First-principles data

1. ordered Si₀.₅Sn₀.₅ in P6₃mc, -1% biaxial strain parallel to (0001): HSE06 hybrid DFT calculated band gap Eg 0.97 eV
2. Sc2GaAl2N5 in R3m: evGW@r²SCAN calculated band gap Eg 2.25 eV
3. KNaAl2Si2 in P4mm: rSCAN calculated band gap Eg 0.00 eV
4. InGaN2 in P3m1, -3% uniaxial strain along [0001], other dimensions held: evGW@r²SCAN calculated band gap Eg 1.70 eV; vs experiment: In0.5Ga0.5N (alloy, wurtzite, P63mc): band gap = 1.75 eV (film, 295 K, optical absorption)
5. Cr4Al in C2/m: SCAN calculated band gap Eg 0.00 eV
6. cadmium metatantalate (CdTa₂O₆) in C2/m: HSE06 hybrid DFT calculated band gap Eg 5.45 eV
7. alpha-tin(II) sulfide in Pnma: GW (G0W0@HSE06) (remark: doubtful: the result may owe much to the strain of another method's geometry) calculated band gap Eg 1.42 eV; vs experiment: band gap = 1.06 eV (single crystal, XPS and inverse photoemission)
8. hexagonal diamond tin in P6₃/mmc, -1.5% biaxial strain parallel to (0001): DFT (PBEsol) calculated band gap Eg 0.00 eV; vs experiment: unstrained Sn (α): band gap = 0.0 eV (0 K, direct)
9. CaAl₂PtPb intermetallic in Fmm2: HISS calculated band gap Eg 0.00 eV
10. LiZrBi intermetallic in P4/nmm, same cell size and shape as ScZrBi: HSE06 hybrid DFT calculated band gap Eg 0.00 eV
11. LaAuSi in Pmmm, on the lattice of LaZnSi: OFR2 calculated band gap Eg 0.00 eV
12. NaScS2 in P-3m1: DFT (PBEsol) calculated band gap Eg 1.54 eV
13. BaAgZn2Ga in Imm2, at 1 GPa: r²SCAN+SOC calculated band gap Eg 0.00 eV
14. calcite lutetium borate: HSE06 hybrid DFT calculated band gap Eg 6.97 eV
15. RuRh₃ intermetallic in Pmmm: HISS calculated band gap Eg 0.00 eV
16. titanium hafnium molybdenum silicide (TiHfMoSi₆) in P2: r²SCAN+SOC calculated band gap Eg 0.00 eV
17. Mg2BeP2 in P3m1: DFT-LDA (remark: doubtful: the result may owe much to the strain of another method's geometry) calculated band gap Eg 0.75 eV
18. RuW2AlN4 in P3m1: HSE06 hybrid DFT calculated band gap Eg 0.00 eV
19. Rh₂PdSn intermetallic in I4/mmm: PBEsol+SOC calculated band gap Eg 0.00 eV
20. Ba₂NF in R-3m, at 2 gigapascals: GW (G0W0@PBE) calculated band gap Eg 1.77 eV
21. PdAg₃ intermetallic in I4/mmm: HISS calculated band gap Eg 0.00 eV
22. Mg₂Cd₄TeSSe₄ in C2/m, -2.25% biaxial strain parallel to (001): HSE06 hybrid DFT calculated band gap Eg 0.40 eV
23. CdGaAsS in R3m, -2% biaxial strain parallel to (0001): rSCAN calculated band gap Eg 1.03 eV
24. AgSc₂AsSe₂ in I-4m2, uniaxial ε_[100] = +3%, ε⊥ = 0: HSE06 hybrid DFT calculated band gap Eg 1.95 eV
25. Ba3SrAsBiO in Imm2: HISS calculated band gap Eg 1.21 eV
26. ordered Sr₀.₅Ba₀.₅ in Pm-3m: HSE06 hybrid DFT calculated band gap Eg 0.00 eV
27. RbKCaSnO₄ in P2/m, (001) biaxial strain, ε∥ = +3%, ε⊥ = 0: r2SCAN meta-GGA calculated band gap Eg 2.47 eV
28. NaSr2InI5Br in P1: HSE06 hybrid DFT calculated band gap Eg 4.01 eV
29. cadmium germanium nitride (CdGeN₂) in R3m, same cell size and shape as ZnGeN₂: vdW-DF2 calculated band gap Eg 0.00 eV
30. Al₃PAs₂ in P3m1, at 1.5 gigapascals: rSCAN calculated band gap Eg 1.69 eV
31. titanium zirconium tungsten silicide (TiZrW₂Si₂) in I4mm: DFT-LDA calculated band gap Eg 0.00 eV
32. In8NP7 in P-4m2: DFT (PBEsol) calculated band gap Eg 0.00 eV